Calculated properties

## Ti3AlC2 (P63/mmc)
revPBE+D3 results
remark: without LO-TO splitting
highest zone-center phonon: 691 cm-1
measured: highest zone-centre phonon 663 cm⁻¹ (by Raman scattering)

## U3Si (I4/mcm)
rVV10 results
magnetic moment: 0.0 μB/atom

## Al2MgO4 spinel (Fd-3m)
rVV10 results
lattice constant a: 8.184 Å
measured: a = 8.08 Å

## NaCl-type HfC
optB88-vdW results
volume: 13 Å³/atom

## NiTa2S5 (Cmcm)
OFR2 results
volume: 20 Å³/atom

## dimorphite (As4S3) (Pnma)
optB88-vdW results
formation energy: -0.1 eV/atom

## L10 PtFe
PBE0 results
lattice constant a: 2.760 Å
lattice constant c: 3.749 Å
measured: a = 2.722, c = 3.7 Å

## CsH2PO4 (P21/m)
DFT (LDA) results
longitudinal speed of sound: 3.74 km/s
transverse speed of sound: 1.94 km/s
Debye temperature: 249 K